RbBe4(BO3)3 (Pnma): theory against experiment

Volume: calculated: DFT (r2SCAN) 10.42 Å³/atom | expt.: 10.44 Å³/atom (295 K, diffraction)